Calculated properties

DFT (PBE) predicts that Ta₂Ru₂CN₃ (#12) has a cell volume per atom of 10.6 Å^3/atom.
MACE-MPA-0 (machine-learned potential) predicts that WCo3GeSi3 (R3) has an E_form of -0.33 eV atom⁻¹.
PBE+U predicts that the cesium nickel iron oxide Cs₃NiFeO₄ (#63) has a lattice parameter along the a axis of 6.552 Å, a unit cell dimension b of 10.52 Å and a unit-cell parameter c of 11.34 Å.
DFT (PBEsol) predicts that the Zr-Ni compound ZrNi (#62) (on the lattice of YNi) has a mean density of states in a window of roughly ±0.2 eV centred on EF of 1.016 states/eV per atom.
r2SCAN meta-GGA gives W₂Mo₂SeTe₇ (#6) (-1% biaxial strain in the (001) plane) a calculated band-gap energy of 0.00 eV.
DFT (PBEsol) predicts that the Co-Sn compound CoSn (#221) has a mean density of states in a window of roughly ±0.2 eV centred on EF of 1.004 states/eV per atom, an average Fermi velocity of 2.380 10⁵ m/s, a near-EF spin polarization of -61.46 %, an arithmetic mean of the Voigt and Reuss shear moduli of 17.60 GPa, an E_Hill of 50.64 GPa and a C11 of 151.8 GPa.
DFT (PBE) gives the gallium aluminum phosphide GaAl₂P₃ (#36) (Cmc21 order with 44% unlike pairs) a ΔE relative to the Cm configuration of -0.033 meV atom⁻¹.
PBE+D3 gives In2AlN3 (P-3m1) (+2.4% uniaxial strain along [11-20]) a calculated Eg^dir of 0.837 eV.
DFT (PBE) predicts that Al₂AsP (#156) (-1.5% biaxial strain in the (10-10) plane) has a lowest zone-center optical phonon frequency (negative if imaginary) of 82.36 cm-1 and a relative permittivity εr (electronic contribution, averaged over directions) of 8.771.
DFT (PBE) gives SbTe₄ (#124) (-2.25% biaxial strain in the (001) plane, other dimensions held) (remark: doubtful) a mean density of states in a window of roughly ±0.2 eV centred on EF of 0.309 states/eV per atom and an E(ε) − E(0) of 10.25 meV atom⁻¹.
LAK gives Ga3PAs2 (P63mc) a me* of 0.19 m0.
DFT (PBEsol) gives MgHgAs2O7 (C2) a crystal density of 5.723 g/cc, an average nearest-neighbor distance of 1.786 Å, a lattice parameter along the a axis of 10.93 Å, a unit cell dimension b of 8.464 Å, a unit-cell parameter c of 6.837 Å and a β (conventional cell) of 116.7 °.
PBE+D3(BJ) predicts that SnSi₅C₆ (#146) (+1.6% biaxial strain in the (0001) plane) has a me* of 0.33 m0.
DFT (PBE) gives HfMo2N3 (P63/mmc) a cell volume per atom of 10.7 Å^3/atom.
CHGNet 0.3.0 (machine-learned potential) predicts that the Co-Ni-Al compound Co₃NiAl₄ (#146) has a cell volume per atom of 12.2 Å^3/atom.
DFT (PBEsol) gives Ta3NbN4O4 (Cm) (+3% biaxial strain in the (001) plane) a cell volume per atom of 14.0 Å^3/atom.
rigid-ion Morse (force field) predicts that the scandium aluminum oxide ScAlO₃ (#161) (+3% biaxial strain in the (0001) plane) has a lowest zone-center optical phonon frequency (negative if imaginary) of 193.3 cm-1.
HSE06@PBE predicts that the aluminum gallium nitride Al₃GaN₄ (#156) (at 3 GPa) has a calculated band-gap energy of 4.59 eV. Experiment gives Al3GaN4 (alloy, P63mc) a band gap of 5.2 eV (film, doped, 295 K, photoluminescence).
PET-MAD-S 1.6 (machine-learned potential) predicts that In₅PS₄Cl₂ (#38) (remark: without LO-TO splitting) has a top zone-centre optical mode of 520 cm-1.
GFN1-xTB (tight binding) predicts that In₄PAs₂Sb (#25) (+2.4% biaxial strain in the (001) plane) has an E(ε) − E(0) of 4.472 meV atom⁻¹ and a mean in-plane stress σ∥ (positive = tensile) of 0.981 GPa.
PBEsol+D3 predicts that orthorhombic MgGeN₂ (#33) (-1.5% biaxial strain in the (001) plane) has a me* of 0.24 m0.
SevenNet-0 (machine-learned potential) gives BaSrTiNbO6 (F-43m) an E_form of -2.98 eV atom⁻¹.
PET-MAD-S 1.6 (machine-learned potential) gives the tungsten molybdenum oxide WMoO₆ (#99) a lowest zone-center optical phonon frequency (negative if imaginary) of -178.3 cm-1.
r²SCAN+rVV10 gives WMoSe4 (P-6m2) (+4.5% biaxial strain in the (0001) plane) a cell volume per atom of 22.1 Å^3/atom.
PET-OMat-S (machine-learned potential) gives the lithium cobalt oxide LiCo₂O₄ (#74) (remark: not the ground state) an arithmetic mean of the Voigt and Reuss shear moduli of 56.87 GPa, an E_Hill of 147.5 GPa, an isotropic Poisson ratio (VRH) of 0.297, a longitudinal sound velocity vl (polycrystalline) of 6.440 km/s, a transverse wave speed cT in a polycrystalline solid of 3.462 km/s and a Debye temperature ΘD from the average sound velocity of 544.5 K.
DFT (PBE) predicts that InVO4 (Cmmm) has a hole eff. mass (directional harmonic avg.) of 2.017 m0.
PET-MAD-S 1.6 (machine-learned potential) predicts that the titanium vanadium germanide TiVGe₂ (#166) (remark: without LO-TO splitting) has a top zone-centre optical mode of 311 cm-1.
r2SCAN meta-GGA predicts that InGaAlAs3 (P63mc) has a cell volume per atom of 24.7 Å^3/atom.
GFN1-xTB (tight binding) gives wurtzite InN (P63mc) a cell volume per atom of 17.4 Å^3/atom. Experiment gives InN (P63mc) a volume of 15.39 Å³/atom (diffraction).
DFT-LDA predicts that GaAl3As4 (P-3m1) (-3.6% biaxial strain in the (11-20) plane, other dimensions held) has a mean density of states in a window of roughly ±0.2 eV centred on EF of 0.250 states/eV per atom.
EAM (force field) predicts that the Ti-Al compound TiAl₂ (#65) (-1% uniaxial strain along [010]) has an E(ε) − E(0) of 0.580 meV atom⁻¹ and a σ_uniaxial (tensile > 0) of -1.115 GPa.
DFT (PBE) gives the indium aluminum antimonide In₃AlSb₄ (#156) a cell volume per atom of 34.9 Å^3/atom.